DFT results

Calculations on PbGeF6 (R-3) with r2SCAN, harmonic yield a lowest optical phonon at Γ (negative if imaginary) by r2SCAN of -4 cm⁻¹, a highest phonon at Γ without the LO shift by r2SCAN of 627 cm⁻¹, a lowest phonon among the waves that double the cell (negative if imaginary) by r2SCAN of -16 cm⁻¹, a most imaginary phonon (negative, or 0 if there is none) by r2SCAN of -16 cm⁻¹ and a top of the phonon spectrum by r2SCAN of 656 cm⁻¹.

Calculations on BAsO3 (R3, No. 146) with DFT-r2SCAN yield a calculated least direct gap of 5.29 eV.

Calculations on Cs2Co2O5 (P2_1, No. 4) with a learned potential, on a structure that the potential relaxed and DFT didn't yield a volume by a learned potential, on a structure that it relaxed and DFT didn't of 19.97 Å³ per atom, a formation energy by a learned potential, on a structure that it relaxed and DFT didn't of -1.231 eV per atom and an energy above rivals by a learned potential, on a structure that it relaxed and DFT didn't of 158 meV per atom.

With DFT-HSE06, we obtain for RbLiSb2O6 (P-31m, No. 162) a volume of 16.1 Å³ per atom.

With DFT-r2SCAN, we obtain for Ca3Al2Si2B12 (I4/mmm) a density of 2.57 g/cm³, an energy above competing phases of 36 meV/atom, a cohesive energy of 5.52 eV/atom and a states at Fermi level of 0.18 per eV per atom.

Calculations on NbVF6 (P-1, No. 2) with r2SCAN+U fit to orders, Monte Carlo yield a Curie temperature by the fit to orders of 44 K.

With r2SCAN+rVV10, we obtain for TlCrS2 (R3m, No. 160) a net moment of 0.75 μB per atom. When TlCrS2 (phase not stated) is measured, the saturation moment per atom is 0.497 μB (powder, 3 K).

With r2SCAN+U, we obtain for K3FeO4 (P2_12_12_1, No. 19) a volume of 16.9 Å³ per atom. Experiment gives K3FeO4 (Pnma) a volume of 17.15 Å³/atom (diffraction).

Calculations on Ba3HfTi2O9 (P6_3/mmc, No. 194) with DFT-r2SCAN yield a net moment of 0.00 μB per atom.

With DFT-r2SCAN, we obtain for MnPd2Zn (P4/mmm, No. 123) a volume of 14.3 Å³ per atom.

Calculations on TiRhZnAl (F-43m, No. 216) with r2SCANh yield a volume of 14.2 Å³ per atom.

With DFT-PBE, we obtain for Ta4Cu5Al3 (Amm2, No. 38) an energy of formation of -0.19 eV per atom.